DFT results

formula & space group & case & theory & remark & calculated band gap [eV] & lab value \\
\hline
Pb2WO5 & C2/m & - & r2SCAN & - & 3.30 & optical gap 3.9 eV (at an unstated temperature, by ultraviolet and visible reflectance, on a powder) \\
orthorhombic ordered Mg$_{0.75}$Hg$_{0.25}$S$_{0.25}$Te$_{0.75}$ & Pmm2, no. 25 & uniaxially strained by -1% along [100] & LAK & - & 1.77 & - \\
orthorhombic ordered GaP$_{0.5}$As$_{0.25}$Sb$_{0.25}$ & Amm2, no. 38 & lattice parameters set to In$_{4}$P$_{2}$AsSb values & HSE06 & doubtful: the step to a band edge, which was taken from another method's bands, may not hold here & 0.00 & - \\
trigonal ordered Na$_{0.5}$Li$_{0.5}$S & P3m1, no. 156 & ordering with P3m1 symmetry, 75% of pairs unlike & PBE+D4 & - & 0.96 & - \\
tetragonal Na$_{2}$HgF$_{4}$ & I4/mmm, no. 139 & P = 2 GPa & r2SCAN & - & 2.15 & - \\
PbGeTi2O6 & P4/mmm & - & HSE06 & - & 2.96 & - \\
LaCuOSe & P4/nmm & -0.8% biaxial strain in the (001) plane & r²SCAN+D3(BJ) & - & 1.87 & unstrained LaCuOSe (P4/nmm): band gap 2.8 eV (direct) \\
GaSbP2 & P-4m2 & on the lattice of GaAlP2 & LDA & - & 0.00 & - \\
orthorhombic Hf$_{2}$ZrMoN$_{4}$ & Pmm2, no. 25 & - & HSE06 & - & 0.00 & - \\
trigonal magnesium germanium nitride (MgGeN$_{2}$) & P3m1, no. 156 & (0001)-plane biaxial strain: -0.5% & GW (G0W0 from PBE) & - & 1.39 & MgGeN2 (Pna21): band gap 4.28 eV (film, optical transmittance) \\
orthorhombic hafnium oxide (HfO$_{2}$) & Pca2$_{1}$, no. 29 & - & PBE0 & - & 6.80 & HfO2 (monoclinic, P21/c): band gap 5.7 eV \\
InS & R3m & on the lattice of InSe & PBE+D3+SOC & - & 0.40 & unstrained InS (Pnnm): band gap 1.9 eV (single crystal, 300 K, optical measurements) \\
CuAu-I ordered InGaAs2 & P-4m2 & at 1.5 GPa & revTPSS & doubtful: the gap is so narrow that the bands may be crossed or inverted & 0.12 & Ga0.5In0.5As (alloy): band gap 0.8 eV (polycrystal, 100 K, direct, n = 5e16 to 2.5e18 cm-3, photoconductivity) \\
rhombohedral MoSTe & R3m, no. 160 & P = 4 GPa & HSE06@PBE & - & 0.51 & - \\
HfTa & Cmmm & - & MS2 & - & 0.00 & - \\
ScSbSeTe$_{2}$ & - & sheet & HSE06 & - & 1.54 & - \\